1. InAl3Sb4 (space group P3m1), (10-10) surface: r2SCAN+rVV10 specific surface energy 0.60 J/m^2
2. AlGe<sub>3</sub>Sb (space group Pnma, no. 62): HSE06+D3 calculated smallest valence-to-conduction band separation at the same k-point 0.93 eV, calculated band gap including spin-orbit coupling 0.61 eV, mass per unit volume 4.97 g cm⁻³, E<sub>compound</sub> − E<sub>competing</sub> phases 57 meV atom⁻¹
3. Ti<sub>5</sub>Mn<sub>6</sub>Ge<sub>7</sub>O<sub>30</sub> (space group P-1, no. 2): r2SCAN+U G 61 GPa, Young's modulus E 154 GPa
4. CdAgCsTe<sub>2</sub> (space group Pnma, no. 62), (2 1 0) face: r2SCAN+rVV10 specific surface energy 0.38 J/m^2
5. Sn<sub>2</sub>Be<sub>2</sub>As<sub>3</sub>P (space group C2, no. 5): r2SCAN meta-GGA formation enthalpy -0.26 eV/atom
6. Ga<sub>2</sub>HgSi<sub>6</sub>Se<sub>2</sub> (space group R-3m, no. 166): HSEsol formation enthalpy -0.22 eV/atom
7. PtSn3S8 (space group P-3m1), carriers: electrons, per-atom: 0.05: r2SCAN meta-GGA r2SCAN superconducting T<sub>c</sub> for n-type doping of 0.05 electrons/atom 19.0 K, superconducting T<sub>c</sub> from an anisotropic r2SCAN calculation with 0.05 extra electrons/atom 21.9 K, λ (r2SCAN, electron doping of 0.05 e/atom) 1.14, r2SCAN logarithmically averaged phonon energy ħω_log with 0.05 added electrons per atom 18.5 meV
8. Sc6RhN4 (space group I4/mmm), (112) surface: r2SCAN meta-GGA WF 2.90 eV
9. weberite-type TaLa<sub>3</sub>O<sub>7</sub> (space group Cmcm, no. 63): HSE06 hybrid DFT calculated smallest valence-to-conduction band separation at the same k-point 5.13 eV [expt.: band gap = 4.6 eV (orthorhombic weberite)]
10. MgAl4SiP6 (space group P-421m), temperature: 300: Boltzmann equation in r2SCAN r²SCAN-calculated mean κ<sub>ph</sub> at 300 K 44.5 W/(m K), worst-direction phonon thermal conductivity k<sub>ph</sub> at 300 K (Boltzmann transport, r2SCAN) 39.30 W/(m K), highest-to-lowest directional ratio of lattice thermal conductivity κ<sub>l</sub> at 300 K obtained by solving the BTE with r2SCAN force constants 1.20, r2SCAN Boltzmann-equation mean phonon linewidth relative to frequency at 300 K 0.35 %, relative coherence contribution to the lattice thermal conductivity at 300 K (BTE, r2SCAN) 1.00 %
11. LuCu6Ta7O22 (space group C2), temperature: 300: Boltzmann equation in the hybrid HSE06 average lattice thermal conductivity at 300 K from the Boltzmann transport equation (HSE06) 1.69 W/(m K), HSE06-BTE average phonon linewidth normalized by frequency at 300 K 4.12 %, proportion of lattice thermal conductivity due to interband phonon tunnelling at 300 K (Boltzmann transport, HSE06) 41.01 %
12. stannite Ag2ZnSiSe4 (space group I-42m): HSEsol volume 23.5 Å³/atom
13. V<sub>3</sub>P<sub>2</sub>S (space group P6<sub>3</sub>/mmc, no. 194): DFT (PBEsol) formation enthalpy -0.99 eV/atom
14. Rh<sub>2</sub>CoCu<sub>3</sub>O<sub>6</sub> (space group P-3m1, no. 164), temperature: 300: r2SCAN+U phonon thermal conductivity κ<sub>ph</sub> in the direction where it is highest, from the Boltzmann equation with r2SCAN+U at 300 K 65.57 W/(m K), average κ<sub>L</sub> at 300 K without isotope scattering (r2SCAN+U, phonon BTE) 61.05 W/(m K), Γ<sub>4ph</sub>/Γ<sub>total</sub> of heat-carrying phonons at 300 K (r2SCAN+U, BTE) 13.5 %, phonon mean free path at 50% cumulative lattice thermal conductivity at 300 K (BTE, r2SCAN+U) 76.7 nm, κ<sub>L</sub> along a at 300 K (BTE, r2SCAN+U) 65.57 W/(m K), lattice thermal conductivity along the b axis at 300 K (BTE, r2SCAN+U) 65.57 W/(m K)
15. Al<sub>3</sub>Ni<sub>2</sub>Mn (space group Cmmm, no. 65): r2SCAN meta-GGA volume 12.4 Å³/atom
16. AlTi4N3 (space group P63/mmc): r2SCAN meta-GGA volume 11.2 Å³/atom [expt.: volume = 11.33 Å³/atom (diffraction)]